First-principles data

- orthorhombic Hf$_{2}$ZrNbN$_{4}$ (Cmmm, no. 65), -1.5% axial strain in the [001] direction: r2SCAN meta-GGA volume 11.4 Å³/atom
- layered LiNiO2 (R-3m), +1.5% biaxial strain in the (0001) plane: PW91 (remark: doubtful: the average over energy may be far from the value at the Fermi level itself, and can even change the other way) density of states within about 0.2 eV of the Fermi level 0.594 states/eV per atom
- A15 V$_{3}$Ge, -1.5% biaxial strain parallel to (001): DFT-LDA density of states within about 0.2 eV of the Fermi level 1.309 states/eV per atom, mean in-plane stress, positive in tension -4.207 GPa
- La2NiAlO6 (P4/mmm): MACE-MPA-0 (machine-learned potential) volume 11.4 Å³/atom
- tetragonal NiCuAl$_{2}$ (P4/mmm, no. 123), -1% biaxial strain parallel to (100): revPBE theoretical band gap 0.00 eV
- rhombohedral Zn$_{2}$HfSnO$_{6}$ (R3, no. 146), +1.2% biaxial strain parallel to (11-20): GGA-PBEsol volume 11.5 Å³/atom
- orthorhombic Ta$_{2}$O$_{5}$ (Cmmm, no. 65), +1.6% (001) biaxial strain, out-of-plane dimension fixed: GGA-PBEsol theoretical band gap 2.13 eV; vs experiment: unstrained Ta2O5 (phase not stated): band gap 3.85 eV (crystalline)
- rhombohedral SnCdTiTe$_{4}$ (R3m, no. 160): rVV10 (remark: doubtful) lattice constant c 42.71 Å
- Mn2NbMoO8 (Pm): GGA-PBE spin polarisation near the Fermi level 15.06 %
- orthorhombic ordered Sn$_{0.5}$Si$_{0.5}$O$_{2}$ (Imm2, no. 44): GGA-PBEsol theoretical smallest direct gap 2.812 eV
- Ca2LuNi3O7 (Pmmm): PBE+U lattice constant a 3.658 Å, lattice constant b 3.898 Å, lattice constant c 11.12 Å
- rhombohedral ordered Mg$_{0.5}$Zn$_{0.5}$O (R-3m, no. 166), -4.5% biaxial strain parallel to (0001): GGA-PBEsol energy relative to the unstrained cell 48.43 meV/atom, mean in-plane stress, positive in tension -19.03 GPa
- tetragonal TiCoNiSi$_{6}$ (I4mm, no. 107), +4.5% axial strain along [100] at fixed cross-section: CHGNet 0.3.0 (machine-learned potential) energy relative to the unstrained cell 13.60 meV/atom, uniaxial stress, positive in tension 6.841 GPa
- rock-salt ScBi (Fm-3m, no. 225): PET-MAD-S 1.6 (machine-learned potential) volume 27.3 Å³/atom
- tetragonal Fe$_{3}$Co$_{3}$Mg$_{2}$C$_{2}$ (P4mm, no. 99), +1% axial strain in the [110] direction: GGA-PBEsol lattice constant a 3.763 Å, lattice constant c 7.503 Å, density 6.519 g/cm³, mean distance to the nearest neighbour 2.025 Å, shortest distance from Co to its first shell of neighbours 1.866 Å, longest distance from Co to its first shell of neighbours 1.881 Å
- monoclinic Ti$_{3}$NiSi$_{4}$ (Pm, no. 6), -3% biaxial strain parallel to (100): GGA-PBEsol longest distance from Si to its first shell of neighbours 2.938 Å, strain normal to the (100) plane 2.108 %
- trigonal Hf$_{3}$Nb$_{3}$Al$_{2}$C$_{4}$ (P3m1, no. 156), 4 GPa: SevenNet-0 (machine-learned potential) volume 14.3 Å³/atom
- LiSbF6 (R-3): SevenNet-l3i5 (machine-learned potential) volume 16.2 Å³/atom
- cubic LiPtIn$_{2}$ (Fm-3m, no. 225): GGA-PBEsol lowest optical phonon at the zone centre (negative if imaginary) 113.8 cm⁻¹
- tetragonal CaCu$_{2}$GeSe$_{4}$ (I-4, no. 82): PBE+D3 theoretical smallest direct gap 0.194 eV
- In2AlBN4 (Cm): GGA-PBEsol (remark: doubtful) hole mass (harmonic mean over directions) 1.428 m_e
- monoclinic RuCoNi (P2$_{1}$/m, no. 11), +1% biaxial strain parallel to (100): GGA-PBEsol volume 11.6 Å³/atom
- tetragonal Ag$_{3}$In$_{2}$Sn (P4/mmm, no. 123), +1.5% axial strain in the [100] direction: r2SCAN meta-GGA (remark: doubtful) energy relative to the unstrained cell 0.350 meV/atom
- InGaO3 (R32): GGA-PBEsol formation energy -1.76 eV/atom
- rhombohedral MnPd (R-3m, no. 166): WC (remark: not the ground state) net magnetic moment 2.13 μB/atom
- monoclinic WMo$_{6}$C$_{7}$ (Cm, no. 8), +2% (100) biaxial strain, out-of-plane dimension fixed: revPBE density of states within about 0.4 eV of the Fermi level 0.237 states/eV per atom
- trigonal ordered Si$_{0.5}$Ge$_{0.5}$ (P3m1, no. 156), +0.75% biaxial strain parallel to (0001): r2SCAN0 theoretical band gap 1.89 eV; vs experiment: Si0.5Ge0.5 (alloy, amorphous): optical gap 1.45 eV (film, hydrogenated a-Si,Ge:H, about 50 at.% Ge, glow discharge, Tauc plot)
- tetragonal Sr$_{3}$CoFe$_{2}$O$_{6}$ (P4/mmm, no. 123): PET-OMat-S (machine-learned potential) shear modulus (Hill average) 52.95 GPa, Young's modulus (Hill average) 133.3 GPa, elastic constant C11 188.6 GPa, elastic constant C12 104.5 GPa, elastic constant C13 34.36 GPa, elastic constant C33 138.4 GPa
- trigonal ordered Al$_{0.5}$Ga$_{1.5}$NP (P3m1, no. 156), +1.6% biaxial strain parallel to (0001): GGA-PBEsol density of states at the Fermi level 0.099 states/eV per atom, energy relative to the unstrained cell 5.258 meV/atom, mean in-plane stress, positive in tension 3.316 GPa
- rhombohedral GeSi$_{6}$C$_{7}$ (R3m, no. 160), +0.5% axial strain in the [11-20] direction: GFN1-xTB (tight binding) hole mass (harmonic mean over directions) 0.918 m_e
- orthorhombic ordered Sc$_{0.5}$Al$_{0.5}$N (Pna2$_{1}$, no. 33), -2.25% biaxial strain parallel to (100): GGA-PBEsol static dielectric constant 14.3
- tetragonal YNbO$_{4}$ (P-4m2, no. 115): HSE06@PBE theoretical smallest direct gap 4.133 eV; vs experiment: YNbO4 (C2/c): band gap 4.1 eV (powder, absorption edge and luminescence excitation)